Computed values

[rVV10] P4S9 in P21/c, +2% uniaxial strain along [100] (remark: doubtful: two programs disagree under rVV10): m_e* = 1.71 m_0
[HSE06] CaNi2AlIn in I-4m2: N(E) within ~0.2 eV of E_F = 0.419 states/eV per atom
[PET-OMat-S (machine-learned potential)] CsRbSnI6 in P42/mmc: maximum zone-centre phonon frequency ω_max of the modelled cell = 150.4 cm-1
[SevenNet-0 (machine-learned potential)] BaHgPb in P63/mmc: elastic constant C44 = 11.13 GPa, isotropic Poisson ratio (VRH) = 0.340, longitudinal sound velocity v_l (polycrystalline) = 2.150 km s⁻¹, polycrystalline transverse sound velocity = 1.059 km s⁻¹, θ_D^el = 107.0 K
[HSE06] K2SnAs2 in Ibam, -1.6% [010] uniaxial strain: calculated minimum vertical band gap = 1.786 eV, strain-induced change in total energy = 0.716 meV atom⁻¹, uniaxial stress (+ tensile, − compressive) = -0.409 GPa
[LDA] wurtzite CdS in P63mc, under +4.5% shear between [0001] and [11-20]: calculated minimum vertical band gap = 1.169 eV; vs lab value: unstrained CdS (P63mc): band gap = 2.42 eV
[PBEsol0] ScGeNO2 in Imma: calculated VBM–CBM gap = 3.20 eV
[HSE06+D3(BJ)] Zn4SbP3Br4 in Cm, cell parameters taken from Zn4SbP3I4: calculated minimum vertical band gap = 0.700 eV
[LDA] InGaAl4As4P2 in Cm (remark: doubtful): m_e* = 0.33 m_0
[PBEsol] MnCo5Ga2 in I4/mmm, +2% equibiaxial strain in (110): net magnetization = 1.12 μB per atom
[PET-OMat-S (machine-learned potential)] ScPd5In2 in I4/mmm: formation enthalpy = -0.65 eV/atom
[PET-OMat-S (machine-learned potential)] W3Ru4Ti in I4/mmm, cell parameters taken from Nb3Ru4Ti: bulk modulus B = 212 GPa